Computed values

We ran LDA on Ba2ScSbO6 in Fm-3m and found that its static permittivity is 20.9. When Ba2ScSbO6 (tetragonal) is measured, the static permittivity is 24.3 (at 1 MHz). We ran HSE06 on Cs₂ZnF₅ (cesium zinc fluoride) in P4/mmm, no. 123 (remark: doubtful: the average over energy may be far from the value at the Fermi level itself, and can even change the other way) and found that its density of states within about 0.2 eV of the Fermi level is 0.674 states/eV per atom. We ran MACE-MPA-0 (machine-learned potential) on As2 Ba1 Hf1 O8 in C2/m, no. 12 and found that its shear modulus (Hill average) is 32.57 GPa, its Young's modulus (Hill average) is 80.90 GPa, its Poisson's ratio (Hill average) is 0.242, its longitudinal speed of sound in a polycrystal is 4.413 km/s, its transverse speed of sound in a polycrystal is 2.575 km/s and its elastic Debye temperature is 332.5 K. When ZrVGe in I4/mmm is calculated with HSE06, the energy of formation is -0.80 eV per atom. When Cu1 Gd1 O1 Se1 in P4/nmm, no. 129 (+0.75% axial strain in the [100] direction) is calculated with PBEsol, the net moment is 1.75 μB per atom. When BaSrAgBi in F-43m (+4.5% biaxial strain in the (111) plane) is calculated with r2SCAN, the lowest optical phonon at the zone centre (negative if imaginary) is 36.84 cm⁻¹. When I2Br in C2 (+3% uniaxial strain along [010], other dimensions held) is calculated with rVV10 (remark: without LO-TO splitting), the top optical phonon is 156 cm⁻¹. We ran r2SCAN on ordered ScTaSn₀.₇₅Ge₀.₂₅ in I4mm, no. 107 and found that its theoretical band gap is 0.00 eV. We ran LDA on SrNiSeO6 in P312 (at 4 GPa) (remark: without LO-TO splitting) and found that its top optical phonon is 736 cm⁻¹. We ran LDA (VWN) on the Ni-Pt compound NiPt₂ in I4/mmm, no. 139 and found that its density of states within about 0.2 eV of the Fermi level is 1.674 states/eV per atom, its mean Fermi velocity is 3.255 10⁵ m/s, its spin polarisation near the Fermi level is -30.72 % and its largest spin moment on one atom is 0.720 μB. We ran PBEsol on CaAgZnSi2 in I-4m2 and found that its lowest optical phonon at the zone centre (negative if imaginary) is 88.13 cm⁻¹. When ordered Cd₀.₂Hg₀.₆Zn₀.₂Se in Imm2, no. 44 (2 GPa) is calculated with Stillinger-Weber (force field) (remark: without LO-TO splitting), the top optical phonon is 311 cm⁻¹. We ran PBEsol on Au₃BiTe₄ (gold bismuth telluride) in C2/m, no. 12 and found that its lowest optical phonon at the zone centre (negative if imaginary) is -38.85 cm⁻¹. We ran HISS on Ga3 P2 Sb1 in Cm, no. 8 and found that its volume is 22.6 Å³ per atom. When strontium hexafluorozirconate (SrZrF₆) in Fm-3m, no. 225 is calculated with SG4, the shear modulus (Hill average) is 18.77 GPa, the Young's modulus (Hill average) is 49.97 GPa and the Poisson's ratio (Hill average) is 0.331. When silver bismuthate (AgBiO₃) in C2/m, no. 12 is calculated with PBEsol, the volume is 15.1 Å³ per atom. In the lab, AgBiO3 (R-3) shows a volume of 14.81 Å³/atom (diffraction). We ran r2SCAN on the Ca-La-Ag-Cu compound CaLaAgCu in F-43m, no. 216 and found that its energy of formation is -0.19 eV per atom. We ran PET-OMAD-S (machine-learned potential) on MnP-type ruthenium monophosphide and found that its volume is 13.1 Å³ per atom. When AlRhF6 in R-3 (+1.5% uniaxial strain along [1-100]) is calculated with r2SCAN, the volume is 11.2 Å³ per atom. We ran r2SCAN on CdIrF₆ (cadmium iridium fluoride) in R-3, no. 148 and found that its volume is 14.0 Å³ per atom. We ran rVV10 on zirconium ditelluride (ZrTe₂) in R-3m, no. 166 ((0001) in-plane biaxial strain of +1%) and found that its volume is 32.8 Å³ per atom. We ran r2SCAN on Ge8 Pb1 Sn3 in P3m1, no. 156 ((11-20) in-plane biaxial strain of -1.5%) and found that its lattice constant a is 4.198 Å, its lattice constant c is 20.72 Å, its density is 5.942 g/cm³, its mean distance to the nearest neighbour is 2.543 Å, its shortest distance from Sn to its first shell of neighbours is 2.594 Å and its longest distance from Sn to its first shell of neighbours is 2.644 Å. We ran PBEsol on Ag2 Cl6 Ge1 Pb1 in R3, no. 146 (remark: without LO-TO splitting) and found that its top optical phonon is 242 cm⁻¹. We ran r2SCAN on CaZnSn in P63mc (at 1.5 GPa) and found that its change in volume is -2.752 %. When LuAP (LuAlO₃) in P2₁/m, no. 11 is calculated with optB88-vdW, the volume is 13.3 Å³ per atom. We ran LDA on SrGa2S2Se2 in Cccm and found that its theoretical smallest direct gap is 2.146 eV. We ran PBEsol on Zr3MoRu2Si3 in Amm2 and found that its volume is 15.8 Å³ per atom. When N2 O3 Sc4 in C2/m, no. 12 is calculated with r2SCAN, the density is 3.808 g/cm³, the mean distance to the nearest neighbour is 2.073 Å, the lattice constant a is 10.38 Å, the lattice constant b is 3.153 Å, the lattice constant c is 8.043 Å and the β of the conventional cell is 122.0 °. When the W-Mo-Ir-Pt compound WMoIrPt in Pmmm, no. 47 is calculated with LDA, the volume is 14.6 Å³ per atom. We ran LDA on Ca₂IrH₅ (calcium iridium hydride) in I4mm, no. 107 and found that its hole mass (harmonic mean over directions) is 0.981 m_e. When Sr₄HfPbO₈ (strontium hafnium lead oxide) in P2/m, no. 10 (shear strain of +6.75% between the [001] and [010] directions) is calculated with r2SCAN, the theoretical band gap is 2.29 eV. When the Ni-Cu-Zn compound NiCu₂Zn in P4/mmm, no. 123 is calculated with WC (remark: doubtful), the mean Fermi velocity is 6.343 10⁵ m/s.